| crystal | space group | theory | r2SCAN band gap with spin-orbit coupling [eV] | measured |
|---|---|---|---|---|
| C9H13F6N2O2PRu | P1 | r2SCAN + spin-orbit coupling | 3.33 | - |
| CaSiF6 | Fm-3m | r2SCAN + spin-orbit coupling | 8.32 | - |
| K2HgPt(CN)6·2H2O | P21/c | r2SCAN + spin-orbit coupling | 2.70 | - |
| Na2ZnSe2 (sodium zinc selenide) | Ibam | r2SCAN + spin-orbit coupling | 2.43 | band gap = 2.9 eV (powder, diffuse reflectance) |
| K2Cd2PoO6 | C2/m | r2SCAN + spin-orbit coupling | 1.48 | - |
| Cs4AsH | C2/c | r2SCAN + spin-orbit coupling | 0.98 | - |
| C22H16Cd3N30S6 | P-1 | r2SCAN + spin-orbit coupling | 3.69 | - |
| Ca3GeSi2O9 | P-1 | r2SCAN + spin-orbit coupling | 5.12 | - |